crystal, space group, system, observed, functional, remark, result
ScNiP, No. 216, -, -, MACE-MPA-0 (machine-learned potential), -, lowest optical-branch frequency at the BZ center (negative for an imaginary mode) 257.2 cm^-1
AlNbC2, No. 186, -, -, DFT (PBE), doubtful, volume 13.4 Å³/atom
La2ZnPbO6, No. 123, -, -, MACE-MPA-0+D3(BJ) (machine-learned potential), without LO-TO splitting, maximum zone-center phonon frequency (no LO-TO splitting) 797 cm^-1
fcc Ir, -, -, volume 14.15 Å³/atom (diffraction), DFT (PBE), -, volume 14.5 Å³/atom
Mn3Fe3Ge2, No. 187, -, -, DFT (PBEsol), -, electronic DOS in a window of about ±0.2 eV centered on the Fermi energy 0.872 states/eV per atom; spin polarization P close to the Fermi level 13.37 %; maximum spin magnetic moment on a single atom 1.735 Bohr magnetons
TiWZn6, P4/mmm, +3% biaxial strain in the (001) plane, -, PET-OMat-S (machine-learned potential), -, volume 15.1 Å³/atom
CoTiNi2Ge4, No. 6, "+3% biaxial strain parallel to (100), zero out-of-plane strain", -, DFT (PBEsol), -, average nearest-neighbor distance 2.410 Å; minimum first-shell coordination distance d_min of Co 2.376 Å
NiAg3In8, C2, -1% uniaxial strain along [001], -, PET-OMat-S (machine-learned potential), -, volume 22.1 Å³/atom